{"formula": "GaTl2NaF6", "sg": "P-3m1, No. 164", "xc": "PET-MAD-S 1.6 (machine-learned potential)", "lowest optical phonon at the zone centre (negative if imaginary) [cm⁻¹]": 39.06}
{"formula": "Na2SrSiTe4", "sg": "I-42m, No. 121", "xc": "PET-OMat-S (machine-learned potential)", "lowest optical phonon at the zone centre (negative if imaginary) [cm⁻¹]": 18.66}
{"formula": "MoNaLiSe4", "sg": "I-4, No. 82", "xc": "DFT-LDA", "remark": "doubtful: it relaxed to a cell whose proportions differ from the given one's by over 8%", "volume [Å³/atom]": 28}
{"formula": "InCu2Rh", "sg": "I-4m2, No. 119", "xc": "DFT (PBEsol)", "volume [Å³/atom]": 14}
{"formula": "Al3Ga4Sb7", "sg": "R3m, No. 160", "xc": "HSE06 hybrid DFT", "calculated smallest direct gap [eV]": 1.089}
{"formula": "Co4Nb2Ta2Si3Ge", "sg": "I-42m, No. 121", "xc": "DD-r2SCANH", "calculated band gap [eV]": 1.5}
{"formula": "Al4PAsSb2", "sg": "R3m, No. 160", "xc": "CAM-B3LYP+SOC", "calculated smallest direct gap [eV]": 3.613, "shear modulus (Hill average) [GPa]": 43.96, "Young's modulus (Hill average) [GPa]": 108.8, "elastic constant C11 [GPa]": 132.6, "elastic constant C12 [GPa]": 38.39, "elastic constant C13 [GPa]": 32.89}
{"formula": "In3Ga5Se5S3", "sg": "P3m1", "xc": "B1WC", "calculated smallest direct gap [eV]": 1.596}
{"formula": "Cu3Pd2", "sg": "C2/m, No. 12", "xc": "EAM (force field)", "bulk modulus [GPa]": 139}
{"formula": "CuNiRuTa", "sg": "Pmmm, No. 47", "xc": "HSE06 hybrid DFT", "lowest optical phonon at the zone centre (negative if imaginary) [cm⁻¹]": 130.7}
{"formula": "Pt10RhIr", "sg": "C2/m, No. 12", "case": "+4.5% (001) biaxial strain", "xc": "PET-MAD-S 1.6 (machine-learned potential)", "remark": "without LO-TO splitting", "highest zone-center phonon [cm-1]": 183}
{"formula": "Sc2PSe", "sg": "P4/mmm, No. 123", "xc": "r2SCAN meta-GGA", "remark": "without LO-TO splitting", "highest zone-center phonon [cm-1]": 300}
{"formula": "Ti2CN4", "sg": "P-3m1, No. 164", "xc": "DFT-LDA", "elastic Debye temperature [K]": 397.0}
{"formula": "Mg2Zn3Te5", "sg": "R3m", "xc": "r2SCAN meta-GGA", "density [g/cm³]": 4.792, "mean distance to the nearest neighbour [Å]": 2.685, "lattice constant a [Å]": 4.407, "lattice constant c [Å]": 54.56, "mean distance from the Te site to its 4 nearest neighbours [Å]": 2.710}
{"formula": "Hg3Te2Cl2", "sg": "I213, No. 199", "xc": "MVS", "calculated smallest direct gap [eV]": 3.124, "observed": "smallest direct gap = 2.82 eV (295 K, absorption edge)"}
{"formula": "cubic ReO3", "case": "+0.5% [111] uniaxial strain", "xc": "r2SCAN+D3(BJ)-ATM", "density of states within about 0.2 eV of the Fermi level [states/eV per atom]": 0.215, "mean Fermi velocity [10⁵ m/s]": 8.877, "Drude plasma energy (mean over directions) [eV]": 5.863, "Drude plasma energy (in the basal plane) [eV]": 5.844, "Drude plasma energy (along c) [eV]": 5.902, "resistivity times mean free path, ρλ (mean over directions) [10⁻¹⁶ Ω m²]": 13.00, "observed": "ReO3 (Pm-3m): plasma energy = 5.5 eV (by Drude analysis of optical data, on a bulk sample); unstrained ReO3 (Pm-3m): plasma energy = 5.5 eV"}
{"formula": "ordered La3Zn0.5Cd1.5", "sg": "Amm2, No. 38", "xc": "r2SCAN meta-GGA", "density [g/cm³]": 6.661, "mean distance to the nearest neighbour [Å]": 3.303, "lattice constant a [Å]": 5.539, "lattice constant b [Å]": 5.535, "lattice constant c [Å]": 20.10, "mean distance from Zn to its 8 nearest neighbours [Å]": 3.321}
{"formula": "InBNP", "sg": "Pmc21, No. 26", "xc": "DFT-LDA", "formation energy [eV/atom]": -0.2}
{"formula": "ZnBeTe2", "sg": "Cm, No. 8", "xc": "PET-OMAD-S (machine-learned potential)", "formation energy [eV/atom]": -0.4}
{"formula": "ordered CdS0.75Se0.25", "sg": "R3m, No. 160", "xc": "DFT (PBEsol)", "volume [Å³/atom]": 26}
{"formula": "Pb4SSe2Te", "sg": "R3m, No. 160", "xc": "MS1", "remark": "doubtful", "electron effective mass [m_e]": 0.14}
{"formula": "Na2TeBr4I2", "sg": "I4/m, No. 87", "xc": "DFT (PBEsol)", "volume [Å³/atom]": 35}
{"formula": "AlPtTiLi", "sg": "F-43m, No. 216", "xc": "DFT (PBEsol)", "Poisson's ratio (Hill average)": 0.247, "longitudinal speed of sound in a polycrystal [km/s]": 5.704, "transverse speed of sound in a polycrystal [km/s]": 3.305, "elastic Debye temperature [K]": 452.6}
{"formula": "W", "xc": "r2SCAN+SOC", "density of states within about 0.4 eV of the Fermi level [states/eV per atom]": 0.395, "Drude plasma energy (mean over directions) [eV]": 6.792, "resistivity times mean free path, ρλ (mean over directions) [10⁻¹⁶ Ω m²]": 10.25, "observed": "plasma energy = 6.4 eV; W (Im-3m): product of resistivity and mean free path = 10.1 10⁻¹⁶ Ω m² (film, by Fuchs' model, Fuchs-Sondheimer fit of resistivity against thickness)"}